Computed values

[GFN1-xTB (tight binding)] zinc-blende InP (F-43m): volume = 27 Å³/atom; vs experiment: volume = 25.41 Å³/atom (diffraction)
[MEAM (force field)] MnFeNi2 (C2/m), +1% uniaxial strain along [100] (remark: not the ground state): energy relative to the unstrained cell = 0.756 meV/atom, uniaxial stress, positive in tension = 2.095 GPa
[EAM (force field)] FeCoPdNi (Pmmm): bulk modulus = 155 GPa
[r²SCAN] TiAlPbLaO6 (No. 131), -3% biaxial strain in the (001) plane: hole mass (harmonic mean over directions) = 0.702 m_e, energy relative to the unstrained cell = 26.00 meV/atom, mean in-plane stress, positive in tension = -12.48 GPa